Computed values

When PbSnSbCl (space group Amm2) is calculated with DFT (LDA) (remark: without LO-TO splitting), the top optical phonon is 145 cm⁻¹.
We ran DFT (r2SCAN) on TaNbCo4 (space group R-3m) and found that its net moment is 1.03 μB per atom.
We ran DFT (PBEsol) on Co2PtNi2 (space group R3m) (+2.4% biaxial strain parallel to (0001), zero out-of-plane strain) and found that its mean distance to the nearest neighbour is 2.489 Å, its shortest distance from Pt to its first shell of neighbours is 2.624 Å and its longest distance from Pt to its first shell of neighbours is 2.674 Å.
We ran vdW-DF-C09 on zinc-blende CdSe (+3% [001] uniaxial strain) and found that its energy relative to the unstrained cell is 1.770 meV/atom and its uniaxial stress, positive in tension is 0.692 GPa.
When rock-salt BN is calculated with non-SCC DFTB (tight binding), the calculated smallest direct gap is 3.977 eV. In experiments on BN (hexagonal (layered), P63/mmc), the smallest direct gap is 6.42 eV (film, 300 K, photocurrent excitation spectroscopy).
When a two-dimensional (2D) nanosheet of HfZrSn2Se8 is calculated with hybrid DFT (HSE06), the electron affinity is 5.09 eV.
When InGaN2 (space group P3m1) (+2.4% strain along [0001], no Poisson relaxation) is calculated with DFT (PBEsol) (remark: doubtful: the gap is so narrow that the bands may be crossed or inverted), the calculated smallest direct gap is 0.123 eV. As measured, In0.5Ga0.5N (alloy, wurtzite, P63mc) has a band gap of 1.75 eV (film, 295 K, optical absorption).
When NbSiC2 (space group P3m1) is calculated with PET-OMat-S (machine-learned potential), the bulk modulus is 186 GPa.
When Pb7Sn (space group P3m1) is calculated with PET-OMat-S (machine-learned potential) (remark: without LO-TO splitting), the top optical phonon is 129 cm⁻¹.
We ran DFT (PBE) on Y3Mn6Al2 (space group I-42m) and found that its net moment is 0.00 μB per atom.
When a two-dimensional (2D) nanosheet of CeTe3 is calculated with r2SCAN+rVV10 (remark: doubtful), the density of states within about 0.2 eV of the Fermi level is 0.438 states/eV per atom and the spin polarisation near the Fermi level is 56.33 %.
When LuTeF (space group R-3m) is calculated with SevenNet-l3i5 (machine-learned potential), the lowest optical phonon at the zone centre (negative if imaginary) is 29.22 cm⁻¹.